First-principles data

With PBE+D3(BJ), we obtain for zinc-blende GaSb (F-43m) (remark: without LO-TO splitting) a top zone-centre optical mode of 224 cm^-1. Measurements on it find a highest zone-centre phonon of 225.6 cm⁻¹ (zinc blende, Raman scattering).
With PET-MAD-S 1.6 (machine-learned potential), we obtain for a freestanding sheet of InSe (indium monoselenide) (remark: without LO-TO splitting) a top zone-centre optical mode of 230 cm^-1.
With DFT (r2SCAN), we obtain for Pt3NiAl4 (R3) (-0.5% biaxial strain in the (0001) plane) (remark: without LO-TO splitting) a top zone-centre optical mode of 376 cm^-1.
With rVV10, we obtain for CdSnBr4 (P4/nmm) (remark: without LO-TO splitting) a top zone-centre optical mode of 176 cm^-1.
With PW91, we obtain for ScInN2 (P4/mmm) (-2% uniaxial strain along [110]) (remark: without LO-TO splitting) a top zone-centre optical mode of 484 cm^-1.
Calculations on cubic CoTi (Pm-3m) with DFT-PBEsol (remark: without LO-TO splitting) yield a top zone-centre optical mode of 235 cm^-1.
With PET-MAD-S 1.6 (machine-learned potential), we obtain for cubic NbMo (Pm-3m) (remark: without LO-TO splitting) a top zone-centre optical mode of 206 cm^-1.
Calculations on hexagonal RhCo (P-6m2) with DFT-PBEsol (remark: without LO-TO splitting) yield a top zone-centre optical mode of 280 cm^-1.
Calculations on β-tin silicon (I4_1/amd) (under biaxial strain of +2% in the (001) plane, other dimensions fixed) with GFN1-xTB (tight binding) (remark: without LO-TO splitting) yield a top zone-centre optical mode of 255 cm^-1. As measured, unstrained Si (diamond, Fd-3m) has a highest zone-centre phonon of 519.5 cm⁻¹ (Raman).
With vdW-DF-C09, we obtain for NiAs-type nickel(II) telluride (remark: without LO-TO splitting) a top zone-centre optical mode of 208 cm^-1.
With DFT-PBE, we obtain for zinc-blende AlP (F-43m) (-0.8% biaxial strain in the (110) plane) (remark: without LO-TO splitting) a top zone-centre optical mode of 434 cm^-1. When unstrained AlP (F-43m) is measured, the zone-centre TO phonon is 54.6 meV, or 440 cm⁻¹ (300 K).
With PET-MAD-S 1.6 (machine-learned potential), we obtain for trigonal BaSrHgAs2 (P3m1) (remark: without LO-TO splitting) a top zone-centre optical mode of 148 cm^-1.